Calculations on a neutral Te vacancy (next to 1 Ga and 2 In) in InGa3Se4Te2 (Cm) (30-atom cell) with HISS yield a calculated widest band gap in the vicinity of the Fermi level of 1.833 eV and a calculated gap between the highest occupied and lowest unoccupied levels of 1.833 eV.

With vdW-DF-cx, we obtain for tetragonal strontium molybdate(VI) a calculated widest band gap in the vicinity of the Fermi level of 3.811 eV and a calculated gap between the highest occupied and lowest unoccupied levels of 3.811 eV.

Calculations on $\mathrm{Ag_{Au}}$ in KAuC$_2$ (P4/mmm) (1 of 8 replaced) with DD-r2SCANH yield a calculated widest band gap in the vicinity of the Fermi level of 3.616 eV and a calculated gap between the highest occupied and lowest unoccupied levels of 3.616 eV.

With HSE06, we obtain for $\mathrm{Al_{In}}^{0}$ (site 3 of 3) in In$_3$GaAl$_4$N$_8$ (Cm) (simulation box of 32 atoms) a calculated widest band gap in the vicinity of the Fermi level of 2.721 eV and a calculated gap between the highest occupied and lowest unoccupied levels of 2.721 eV.

With HSE06+D3(BJ), we obtain for $\mathrm{Va_{Hf}}^{0}$ (site 1 of 4) in Hf$_4$S$_3$Se$_5$ (Pm) (simulation box of 24 atoms) (remark: doubtful: the cell, or its vacuum, may be too small for this result) a calculated widest band gap in the vicinity of the Fermi level of 0.980 eV and a calculated gap between the highest occupied and lowest unoccupied levels of 0.311 eV.

With PBEsol, we obtain for Ca$_4$NBiSe (Cmcm) a calculated widest band gap in the vicinity of the Fermi level of 0.697 eV and a calculated gap between the highest occupied and lowest unoccupied levels of 0.697 eV.

Calculations on $\mathrm{Sb_{Co}}$ in cobalt metaborate (C2/c) (12.5% Sb-doped) with HSE06 (remark: not the ground state) yield a calculated widest band gap in the vicinity of the Fermi level of 1.669 eV, a calculated gap between the highest occupied and lowest unoccupied levels of 1.669 eV, a total spin magnetic moment of the cell of 20 μ_B and a highest spin magnetic moment among all atomic sites of 2.711 μ_B.

In experiments on undoped SrTiO3 (perovskite, I4/mcm), the band gap is 3.26 eV (single crystal, 3 K, optical absorption). With AM05, we obtain for Se substituting for Ti in tetragonal SrTiO3 (I4/mcm) (1 in 8) a calculated widest band gap in the vicinity of the Fermi level of 1.120 eV and a calculated gap between the highest occupied and lowest unoccupied levels of 1.120 eV.